Benchmark for CePd2Al2 (P4/nmm)

Volume
- calculated, r2SCAN: 19.27 Å³/atom
- lab: 19.09 Å³/atom (293 K, diffraction)